Computed values

HSE06+BSE gives ordered Mg0.5Zn0.5Se [P3m1, trigonal] (under 1.5 GPa) a refractive index at 589 nm including excitonic effects of 2.678.
DD-RSH-CAM gives ordered Sn0.5Si0.5O2 [I-4, tetragonal] (under 2.5 GPa) a computed electronic band gap of 7.65 eV.
TASK predicts that scheelite-type yttrium orthovanadate (uniaxially strained by +1% along [001]) has a computed electronic band gap of 3.54 eV. Experiment gives unstrained YVO4 (I41/amd) a band gap of 3.5 eV (host of activated phosphor).
GW (G0W0@r2SCAN) gives InMnGaF6 [P312, trigonal] ((0001) biaxial strain, ε = -3%) a computed electronic band gap of 5.89 eV.
N12 predicts that ordered Ga0.5Al0.5N [R3m, rhombohedral] (under 2 GPa) has a V/N of 10.6 A^3/atom.
DFT (r2SCAN) predicts that ScZnNiIn [F-43m, cubic] has a lowest zone-center optical phonon frequency (negative if imaginary) of 107.7 cm⁻¹, an e-ph coupling constant of 0.371 and an electronic mean free path at T = 300 K of 5.942 nm.
HSE03+SOC predicts that ordered Zr0.5Ti0.5Te2 [P2/m, monoclinic] (uniaxially strained by -3% along [001]) (remark: doubtful) has a density of states within about 0.2 eV of the Fermi energy of 0.239 states/eV per atom.
DFT-PBEsol gives Sc4PtAg3 [P4/mmm] a V/N of 18.8 A^3/atom.
optB88-vdW predicts that BePbS2 [C2/m, monoclinic] has a computed electronic band gap of 0.33 eV.
r2SCAN+rVV10 predicts that zinc tantalate [Imm2, orthorhombic] has a CBM effective mass of 0.78 m_e.
DFT-PBEsol predicts that Zr6ScGa2C3 [C2/m, monoclinic] has a density of states within about 0.4 eV of the Fermi energy of 0.792 states/eV per atom, a Hill shear modulus of 41.05 GPa, a Young's modulus (Voigt–Reuss–Hill average) of 109.9 GPa, a Poisson's ratio (Voigt–Reuss–Hill average) of 0.339, a polycrystalline P-wave velocity of 5.179 km s⁻¹ and a vt (polycrystal) of 2.558 km s⁻¹.
AM05 gives Sr2Ru4Ge2AsP [Amm2, orthorhombic] ((100) biaxial strain, ε = +1%) a V/N of 18.6 A^3/atom.
DFT-PBEsol predicts that cubic lithium bismuthide has a highest zone-center phonon frequency of the computed cell of 323.3 cm⁻¹.
DFT-PBEsol gives Zr2AgAuZn2 [P-6m2] (at 7.5 GPa) a lowest zone-center optical phonon frequency (negative if imaginary) of 87.45 cm⁻¹.
DFT (LDA) predicts that PbGe4SeTe4 [I4/mmm, tetragonal] (remark: doubtful: it includes the strain energy of another functional's geometry) has a formation enthalpy of -0.14 eV atom⁻¹.
DFT (r2SCAN) predicts that Ru2CoAl4 [R-3m, rhombohedral] has a lattice parameter along the a axis of 4.144 Å, a c of 19.93 Å, a ρ of 6.201 g/cm^3, a mean nearest-neighbor separation of 2.503 Å, a distance from cobalt to the closest atom in its first coordination shell of 2.511 Å and a maximum distance from Co to its first-shell neighbors of 2.547 Å.
DFT (r2SCAN) predicts that BaZrP2O8 [P-3m1, trigonal] has a static k value of 13.3.
DFT (r2SCAN) predicts that SrGa2 [P6/mmm] has a V/N of 25.7 A^3/atom.
DD-RSH-CAM gives ordered Sn0.125Si0.875C [P-4m2, tetragonal] a computed electronic band gap of 2.13 eV.
PBEsol+DMFT gives cobalt sulfarsenide [Pmn2_1, orthorhombic] (shear strain of +2.4% between the [010] and [001] directions) a largest paramagnetic-state d-shell local moment at long times of 0.047 μ_B and a maximum equal-time d-shell moment of 1.323 μ_B.
hybrid DFT (HSE06) gives SrPdPt2O6 [Cmmm] (remark: without LO-TO splitting) a highest-frequency Γ mode without LO–TO splitting of 721 cm⁻¹.
r2SCAN+D3(BJ) predicts that BaSrCa2O8 [C2/m] has a computed electronic band gap of 3.03 eV.
DFT (r2SCAN) predicts that Al5NP4 [I-4, tetragonal] has a formation enthalpy of -0.82 eV atom⁻¹.
SevenNet-l3i5 (machine-learned potential) predicts that Cu2ZnSiS2Se2 [Fmm2, orthorhombic] (under 4 GPa) has a V/N of 19.0 A^3/atom.
M11-L predicts that Ag2Zn [I4/mmm, tetragonal] ((100) biaxial strain, ε = -1.2%) has a density of states within about 0.2 eV of the Fermi energy of 0.292 states/eV per atom and a mean Fermi speed of 11.24 10⁵ m/s.
DFT-PBEsol gives Rh2Ni3 [Immm, orthorhombic] (-1.5% (100) biaxial strain, out-of-plane dimension fixed) (remark: doubtful: two programs disagree under PBEsol) a net magnetic moment μ of 0.00 μB per atom.
DFT-PBEsol predicts that RbIrSe2 [R3m] has a B0 of 63 GPa.
DFT-PBEsol gives Ba2SrMg2P4 [C2/m] a formation enthalpy of -1.01 eV atom⁻¹.
HSEsol predicts that 10H-silicon carbide [P3m1, trigonal] (under 8 GPa) has a V/N of 9.9 A^3/atom. As measured, SiC (P3m1) at ambient pressure has a volume of 10.34 Å³/atom (diffraction).
DFT (r2SCAN) gives Cs2HgGeSe4 [I-4, tetragonal] a V/N of 34.8 A^3/atom.
hybrid DFT (HSE06) gives CsCdBiCl6 [P312, trigonal] (cell parameters taken from TlCdBiCl6) a computed electronic band gap of 4.99 eV.
DFT-PBEsol predicts that cubic BaZrO3 [Pm-3m] has a computed electronic band gap of 3.17 eV. As measured, it has a band gap of 5.0 eV (perovskite, powder, optical spectroscopy).